| crystal | space group | system | theory | remark | computed band-gap energy [eV] | expt. |
|---|---|---|---|---|---|---|
| tetragonal thallium indium telluride | - | r2SCAN+rVV10 optimized structure | CAM-B3LYP | - | 3.26 | band gap 0.86 eV (indirect) |
| BaCrO4 | Pnma | - | HSEsol | - | 4.54 | band gap 2.6 eV |
| BaTm2ZnO5 | Pnma | - | r2SCAN0 | 4f levels left out | 5.86 | - |
| NiPS3 (nickel hexathiohypodiphosphate) | C2/m | r2SCAN+rVV10 optimized structure | G0W0@r2SCAN | - | 2.34 | optical gap 1.8 eV (roughly, the onset of absorption above weak d–d peaks, between 10 and 400 K, by spectroscopic ellipsometry, on a single crystal) |
| ferroelectric tin hexathiohypodiphosphate | - | structure from r2SCAN relaxation | G0W0@PBE | - | 3.08 | - |
| rock-salt rubidium chloride | Fm-3m | r2SCAN+rVV10 optimized structure | r2SCANh | - | 6.34 | band gap 8.35 eV (NaCl structure) |
| rhombohedral tetraboron carbide | R-3m | structure from r2SCAN relaxation | r2SCAN0 | - | 3.39 | band gap 2.09 eV (optical measurements) |
| VNa3B6O13 | P212121 | - | PBE0 | it relaxed far from the starting structure | 6.18 | - |